1. KGe3AsS5 (space group P1): r2SCAN+rVV10 calculated band gap 1.7 eV
2. Tl3BaInTe3 (space group Fmm2): HSE06 calculated band gap 0.5 eV
3. α-TeO2 (space group P41212): HSE06 calculated band gap 4.2 eV; vs measured: optical gap 3.69 eV (from a Tauc plot for an indirect gap, at room temperature, by diffuse reflectance, on a powder)
4. SiO2 (space group P61): PBE calculated band gap 5.7 eV; vs measured: SiO2 (quartz, P3121): band gap 9.0 eV (approximate)
5. Mn3Co2Si3 (space group P63/mcm): r2SCAN calculated band gap 0.0 eV
6. Ba4SnI5 (space group C2/m): HSE06 calculated band gap 0.6 eV
7. RaMgAcTaO6 (space group P21/m): HSE06 calculated band gap 5.6 eV
8. Cs2BiInI6 (space group Fm-3m): r2SCAN+rVV10 calculated band gap 0.3 eV
9. LiRuWO6 (space group Pbcn): HSE06+D3 calculated band gap 1.9 eV
10. Na3Ni4F18 (space group R3): r2SCAN+U calculated band gap 0.8 eV
11. NbFeP (space group Pnma): PBE calculated band gap 0.0 eV
12. Na5BiS4 (space group Immm): HSE06 calculated band gap 2.3 eV
13. MgS2O7 (space group P-1): GW (G0W0 from r2SCAN) calculated band gap 10.0 eV
14. CsSn2Br5 (space group I4/mcm): HSEsol calculated band gap 3.0 eV; vs measured: optical gap 3.3 eV (powder, diffuse reflectance)
15. Ba2Lu2ZrO7 (space group C2/m): HSE06 calculated band gap 4.2 eV
16. SrSi2O2N2 (space group Cmc21): HSE06 calculated band gap 5.4 eV; vs measured: SrSi2O2N2 (P1): band gap 5.88 eV